Calculated properties

PET-MAD-S 1.6 (machine-learned potential) predicts that Ti2CuAl5 (Cmmm) has a lowest zone-center optical phonon frequency (negative if imaginary) of 138.2 cm^-1.
SCAN0 gives MgHfN$_{2}$ (R$\bar{3}$m, No. 166) (at 10 gigapascals) a calculated bandgap of 3.16 eV.
TM predicts that ZrRuAuZn (I-4m2) has a calculated bandgap of 0.00 eV.
DFT (PBEsol) gives BaCaCu$_{2}$Zn$_{2}$ (P$\bar{3}$m1, No. 164) (in the unit cell of BaCaAg$_{2}$Zn$_{2}$) a lowest zone-center optical phonon frequency (negative if imaginary) of 44.21 cm^-1.
DFT (PBEsol) predicts that Rb$_{2}$CuF$_{5}$ (P4/mmm, No. 123) (remark: not the ground state; doubtful) has a G$_{VRH}$ of 12.84 GPa, an isotropic Young's modulus in the Voigt–Reuss–Hill (VRH) scheme of 32.91 GPa, an elastic constant C$_{11}$ of 40.71 GPa, an elastic constant C$_{12}$ of 6.19 GPa, an elastic constant C$_{13}$ of 19.68 GPa and an elastic constant C$_{33}$ of 69.95 GPa.
r2SCAN meta-GGA predicts that Ba$_{3}$CaRu$_{2}$O$_{9}$ (P$\bar{3}$m1, No. 164) has a lattice constant a of 5.787 Å, a c of 7.122 Å, a mass density of 6.416 g/cc, a nearest-neighbor distance averaged over all atoms of 2.144 Å and a mean Ru–neighbor distance (6 nearest neighbors) of 1.953 Å.
HSE06 hybrid DFT gives CaS$_{2}$ (I4/mcm, No. 140) (in the unit cell of BaS$_{2}$) a calculated bandgap of 2.14 eV.
r2SCAN meta-GGA predicts that Sn$_{2}$PbSiO$_{8}$ (Cmmm, No. 65) has a formation enthalpy of -1.81 eV/atom.
DFT (PBEsol) gives Ag$_{4}$Al (Immm, No. 71) a DOS near E$_{F}$ (about ±0.2 eV) of 0.245 states/eV per atom.
rev-vdW-DF2 predicts that ZrTaSeTe$_{3}$ (P3m1, No. 156) has a lowest zone-center optical phonon frequency (negative if imaginary) of 21.57 cm^-1.
r2SCAN meta-GGA predicts that Ta$_{2}$Nb$_{2}$AsN$_{3}$ (Pmm2, No. 25) (remark: without LO-TO splitting) has a maximum zone-center phonon frequency (no LO-TO splitting) of 547 cm^-1.
AM05 predicts that NbAl$_{4}$ (R$\bar{3}$m, No. 166) has a DOS near E$_{F}$ (about ±0.2 eV) of 0.549 states/eV per atom.
HSE06 hybrid DFT predicts that Sc2GaN3 (I4/mmm) (+2% biaxial strain in the (001) plane) has a lattice constant a of 3.202 Å, a c of 12.96 Å, a mass density of 5.037 g/cc, a nearest-neighbor distance averaged over all atoms of 2.105 Å, a shortest bond length from Sc to its first coordination sphere of 2.107 Å and a distance from Sc to its farthest first-shell neighbor of 2.272 Å.
revTPSS predicts that TiNbCr$_{4}$ (F$\bar{4}$3m, No. 216) has a formation enthalpy of -0.07 eV/atom.
TM gives RhCu$_{2}$In (P4/mmm, No. 123) a calculated bandgap of 0.00 eV.
SCAN+rVV10 predicts that Ca$_{2}$SiF$_{8}$ (C2/m, No. 12) (remark: doubtful) has a harmonic average of the effective mass of holes over crystal directions of 3.422 m_e.
GW (G0W0 from HSE06) gives CsNO$_{3}$ (Pmmn, No. 59) a calculated bandgap of 7.78 eV.
SG4 predicts that SnSi$_{3}$ (P$\bar{3}$m1, No. 164) has a calculated bandgap of 0.00 eV.
r²SCAN-L gives MgGeZn$_{2}$O$_{4}$ (Pmm2, No. 25) a harmonic average of the effective mass of holes over crystal directions of 1.651 m_e.
TPSS gives Cd4S3Se (P3m1) a formation enthalpy of -0.61 eV/atom.
HSE06 hybrid DFT predicts that BaRhSiGe$_{2}$ (Fmm2, No. 42) has a volume per atom of 20.3 A^3/atom.
r2SCAN meta-GGA predicts that Ba$_{2}$CN$_{2}$Cl$_{2}$ (C2/m, No. 12) (remark: without LO-TO splitting) has a maximum zone-center phonon frequency (no LO-TO splitting) of 2042 cm^-1.
DFT (PBEsol) predicts that Ta$_{2}$GeSi$_{3}$ (Cm, No. 8) has a longitudinal acoustic velocity (polycrystalline average) of 6.255 km s⁻¹, a polycrystalline transverse sound velocity of 3.886 km s⁻¹ and a Debye temperature from elastic wave velocities of 519.8 K.
DFT (PBEsol) gives Ti2ZnN (P63/mmc) (-1% biaxial strain in the (0001) plane) a volume per atom of 12.6 A^3/atom.
HSE06 hybrid DFT gives TlAuI2 (C2/m) (+1% uniaxial strain along [001], other dimensions held) a calculated bandgap of 2.45 eV.
HSEsol predicts that PbNb$_{2}$O$_{6}$ (C2/m, No. 12) (remark: without LO-TO splitting) has a maximum zone-center phonon frequency (no LO-TO splitting) of 866 cm^-1.
SCAN+rVV10 predicts that chalcopyrite CuGaS$_{2}$ (I$\bar{4}$2d, No. 122) has a volume per atom of 18.3 A^3/atom. In the lab, it shows a volume of 18.75 Å³/atom (diffraction).
DFT (PBEsol) predicts that CaMg3C4N8 (R-3m) has a signed birefringence (n$_{ε}$ − n$_{ω}$) of 0.523.
DFT (PBEsol) gives Hf2PdSi2 (Immm) (at 1.5 GPa) a DOS near E$_{F}$ (about ±0.2 eV) of 0.532 states/eV per atom.
HSE06 hybrid DFT gives Mg2NiO3 (Immm) a distance from Mg to its farthest first-shell neighbor of 2.096 Å.
PBEsol+D3 gives BrF$_{3}$ (Cmc2$_{1}$, No. 36) a calculated minimum direct energy gap of 1.889 eV.
r2SCAN meta-GGA gives ScZr$_{2}$MgN (P4/mmm, No. 123) (+2.4% biaxial strain in (001), no Poisson relaxation) a DOS near E$_{F}$ (about ±0.2 eV) of 0.481 states/eV per atom, a total energy per atom referenced to zero strain of 19.80 meV per atom and a half-trace of the in-plane stress tensor (compression negative) of 6.737 GPa.